First-principles data

MgZnCd2Te4 in Pm
functional: r²SCAN+D4
V/N: 33 Å³ per atom

ZrIn3 in #139, (001)-plane biaxial strain: +2.4%
functional: MS-PBEl
V/N: 23 Å³ per atom

Sr2PdO4 in #65
functional: HSE06
V/N: 16 Å³ per atom

Ga2B4As3Sb3 in #156, (0001)-plane biaxial strain: +1%
functional: r²SCAN
out-of-plane strain ε⊥ for the (0001) orientation: -0.308 %

IrRhCdIn in #216
functional: HSE06
V/N: 16 Å³ per atom

InCu3S2 in C2/m
functional: BEEF-vdW
calculated energy band gap: 0.4 eV

MnRh in Pm-3m, +0.8% biaxial strain in the (110) plane
functional: r²SCAN+rVV10
V/N: 14 Å³ per atom
lab value: unstrained MnRh (Pm-3m): volume 14.20 Å³/atom (diffraction)

cubic SnO2 in #205, +1% [111] uniaxial strain
functional: N12
remark: without LO-TO splitting
highest-frequency Γ mode without LO–TO splitting: 637 cm⁻¹
lab value: unstrained SnO2 (rutile, P42/mnm): highest zone-centre phonon 776 cm⁻¹ (single crystal, B2g, Raman)

Sr2GeO4 in #14
functional: r²SCAN+D3(BJ)
εs: 12

TiPtCoAl in #216
functional: HSE06
remark: not the ground state
V/N: 14 Å³ per atom

CaCu in #166
functional: HSE06
remark: doubtful
mean Fermi speed: 6.568 10⁵ m/s

Be2Zn3S4Se in #119
functional: r²SCAN
formation energy: -1.0 eV/atom

Mn2AlSi2 in #164
functional: PBEsol
remark: not the ground state
V/N: 13 Å³ per atom

Al2TeSe4 in #87, -1% [110] uniaxial strain
functional: mBJ
calculated energy band gap: 1.9 eV

CuSiO3 in #51
functional: TASK
remark: not the ground state
highest spin magnetic moment among all atomic sites: 0.690 μB

SrMg2PAs in #156, at the lattice parameters of CaMg2PAs
functional: TASK
calculated energy band gap: 2.3 eV

LiAsF6 in #12
functional: PET-MAD-S 1.6 (machine-learned potential)
frequency of the lowest Γ-point optical mode (negative values denote imaginary frequencies): -54.85 cm⁻¹

AlBN2 in #115, at 7.5 GPa
functional: SevenNet-0+D3(BJ) (machine-learned potential)
V/N: 8 Å³ per atom

HfTaZnGa in #119
functional: PET-OMAD-S (machine-learned potential)
polycrystalline shear modulus in the Voigt-Reuss-Hill approximation: 62.87 GPa
Hill-averaged Young's modulus: 164.2 GPa
elastic stiffness c11: 187.2 GPa
elastic stiffness c12: 127.1 GPa
elastic stiffness c13: 110.3 GPa
elastic stiffness c33: 202.0 GPa

TeS2 in #166, (0001)-plane biaxial strain: -2%
functional: r²SCAN+D3(BJ)
frequency of the lowest Γ-point optical mode (negative values denote imaginary frequencies): 65.80 cm⁻¹

B27 TiSi
functional: r²SCAN
remark: without LO-TO splitting
highest-frequency Γ mode without LO–TO splitting: 465 cm⁻¹

YScAl4 in F-43m
functional: PBEsol
calculated energy band gap: 0.0 eV

WTiSe3Te in #156, (0001)-plane biaxial strain: -1.5%
functional: r²SCAN+D3(BJ)
D(E) averaged from about 0.4 eV below to about 0.4 eV above EF: 0.380 states/eV per atom
strain energy: 5.605 meV/atom
mean in-plane stress (negative in compression): -2.700 GPa

Li2BaSrP2 in #164
functional: PBEsol
electron effective mass: 0.45 m_e